Computed values

According to LDA, Mg5ZnO6 (Cmmm, #65) (biaxially strained by -1% in the (001) plane) has an energy relative to the unstrained cell of 2.032 meV/atom and a mean in-plane stress, positive in tension of -3.587 GPa. According to HSE06@PBE, MgSnO2 (Pmm2, #25) has a computed band gap of 2.00 eV. At the LDA level, B2 TiCu (Pm-3m) shows a volume of 13.5 Å³ per atom. In experiments on TiCu (P4/mmm), the volume is 14.08 Å³/atom (diffraction). At the PBEsol level, CsCl-type CoAl (under biaxial strain of +1% in the (110) plane, other dimensions fixed) shows a computed band gap of 0.00 eV. Experimentally, unstrained CoAl (Pm-3m) has a band gap of 0 eV (metallic, no gap). At the SCAN level, O3-type NaCoO2 (pressure: 20 GPa) shows a hole mass (harmonic mean over directions) of 3.002 m_e. At the r2SCAN level, La2MgIn9 (P-3m1, #164) shows a computed band gap of 0.00 eV. At the LDA level, K4Ga4SSe7 (P3m1, #156) shows a computed band gap of 0.00 eV. According to PBE+U, Zn2TiMnO6 (P4/mmm) (on the lattice of Cd2TiMnO6) has a magnetic moment of 0.32 μB per atom. At the r2SCAN level, CuAuRe2O8 (I-4, #82) shows a computed smallest direct gap of 0.851 eV. At the LDA level, a two-dimensional crystal of SnPbSSe (biaxial in-plane strain ε = +1.5%) shows a computed smallest direct gap of 0.873 eV. At the PBEsol level, CdS (P63mc, #186) shows a volume of 24.6 Å³ per atom. In the lab, CdS (F-43m) shows a volume of 24.81 Å³/atom (diffraction). At the PET-MAD-S 1.6 (machine-learned potential) level, InGa2Al2P5 (R3m, #160) shows a lowest optical phonon at the zone centre (negative if imaginary) of 49.91 cm⁻¹. At the r2SCAN level, HgCdSTe (R3m) (at 2 GPa) shows a volume of 29.4 Å³ per atom. According to PBE, BSb (Pm-3m, #221) has a density of states within about 0.2 eV of the Fermi level of 0.485 states/eV per atom and a mean Fermi velocity of 13.56 10⁵ m/s. At the PBEsol level, LaYAl2O6 (P4/mmm, #123) (+1.5% shear, axes [110] and [001]) shows a computed smallest direct gap of 3.163 eV. According to MS2, L12-ordered CoNi3 (remark: doubtful: it includes the strain energy of another functional's geometry) has an energy relative to the Cmmm structure of 9.58 meV/atom.